Calculated properties

## ZnCuSi2 (Pmn21)
PBEsol results
average volume per atom: 14.6 Å3/atom

## wurtzite zinc monoselenide
PBEsol results
average volume per atom: 22.5 Å3/atom
lab value: volume 22.39 Å³/atom (diffraction)

## Mo1 O12 W3 (I4mm, No. 107), (100) in-plane biaxial strain of +1.5%, no out-of-plane cell relaxation
PBEsol results
remark: doubtful
harmonic mean of the directional hole effective masses: 1.814 mₑ

## Ag1 F2 H1 (R-3m, No. 166)
SevenNet-l3i5 (machine-learned potential) results
ΔHf: -1.33 eV atom⁻¹

## Al5 As2 P3 (R3m, No. 160)
PET-OMat-S (machine-learned potential) results
remark: without LO-TO splitting
highest Γ-point phonon frequency: 449 cm⁻¹

## CoNiTi2O6 (R3), +0.5% uniaxial strain along [0001]
MACE-MPA-0 (machine-learned potential) results
average volume per atom: 10.6 Å3/atom

## Cu2InScO4 (P2/m)
r2SCAN results
average volume per atom: 13.3 Å3/atom

## C6 Nb1 Si5 (P3m1, No. 156), -0.8% equibiaxial strain in (0001)
GFN1-xTB (tight binding) results
average volume per atom: 11.6 Å3/atom

## simple cubic elemental tin
WC results
DOS within ~0.2 eV of EF: 0.598 states/eV per atom
average vF: 13.04 10⁵ m/s

## Li2 Nb1 O6 Ta1 (R3, No. 146), at 4 gigapascals
PBEsol results
relative volume change: -2.978 %

## Hg1 Mn1 S1 Se1 (R3m, No. 160)
PET-OMat-S (machine-learned potential) results
remark: not the ground state
ΔHf: -0.30 eV atom⁻¹

## dibismuth tritelluride (R-3m, No. 166), +1.6% equibiaxial strain in (0001)
PBE+D3(BJ) results
computed direct gap Eg,dir: 0.168 eV
lab value: unstrained Bi2Te3 (R-3m): smallest direct gap 0.18 eV

## δ-WN (P-6m2)
PBE results
remark: doubtful: it includes the strain energy of another functional's geometry
energy per atom referenced to the NiAs-type structure: 98.81 meV per atom

## Ga3 Pt2 (P-3m1, No. 164)
r2SCAN results
DOS within ~0.2 eV of EF: 0.229 states/eV per atom
temperature of fusion (T_fus): 1045 K

## cupric sulfate (F-43m, No. 216)
SevenNet-l3i5 (machine-learned potential) results
average volume per atom: 20.6 Å3/atom
lab value: CuSO4 (Pnma): volume 11.27 Å³/atom (100 K, diffraction)

## disodium metasilicate (Cmc21, No. 36)
SevenNet-l3i5 (machine-learned potential) results
K0: 63 GPa

## La2 Lu1 O6 Sc1 (P3m1, No. 156)
PBE results
ΔHf: -3.37 eV atom⁻¹

## Al4 Cd1 Cu1 O8 (F-43m, No. 216), +2% equibiaxial strain in (001)
LDA results
net spin moment: 0.07 μ_B/atom

## aluminium nitride, isolated sheet
PBEsol results
electron affinity: 2.49 eV

## Cu3 I2 O4 Sr2 (I4/mmm, No. 139)
r2SCAN results
near-EF spin polarization: 16.98 %

## C5 Nb1 Ta2 W2 (R-3m, No. 166), at 10 gigapascals
PBE results
average volume per atom: 10.7 Å3/atom

## La3 O9 Sc1 Ti2 (P4/mmm, No. 123)
HSE06 results
computed VBM–CBM gap: 0.00 eV

## wurtzite magnesium monoxide (P63mc, No. 186), (11-20) in-plane biaxial strain of +3%, no out-of-plane cell relaxation
PBEsol results
me*: 0.33 mₑ

## cubic trisodium antimonide
PBEsol results
unit cell dimension a: 7.459 Å
crystal density: 3.053 g cm⁻³
mean NN distance: 3.230 Å
lab value: Na3Sb (hexagonal, P63/mmc): density 2.67 g/cm³ (calculated from crystal structure)

## 2H-WSSe (P63mc, No. 186), +1% equibiaxial strain in (0001)
PBE+D3(BJ) results
strain perpendicular to the (0001) plane: -0.342 %

## Hf (Fm-3m)
LDA (VWN) results
remark: doubtful
average vF: 4.537 10⁵ m/s

## cadmium dichloride (Fm-3m, No. 225)
PBE0@PBE results
computed VBM–CBM gap: 3.55 eV
lab value: CdCl2 (phase not stated): band gap 6.7 eV (35 K, approximate, onset of interband transition above exciton peak, reflectance)

## Au2 Co1 In1 (P3m1, No. 156), using the Au2AgIn cell parameters
MS2 results
DOS within ~0.2 eV of EF: 0.688 states/eV per atom
average vF: 3.770 10⁵ m/s
near-EF spin polarization: -64.58 %
largest on-site spin moment: 1.944 Bohr magnetons

## Ge1 S4 Sn1 (P-3m1, No. 164), applied [11-20]–[0001] shear of +3.38%
HSE06@PBE results
computed VBM–CBM gap: 1.33 eV

## Cr1 Pt3 Si4 (R3, No. 146)
r2SCAN results
computed VBM–CBM gap: 0.00 eV

## zinc silicon nitride (R3m, No. 160)
PET-OMat-S+D3(BJ) (machine-learned potential) results
ΔHf: -0.63 eV atom⁻¹

## cadmium difluoride, isolated sheet, uniaxial ε = +0.8% along the shortest lattice translation
RPBE results
E_vac − E_VBM: 8.58 eV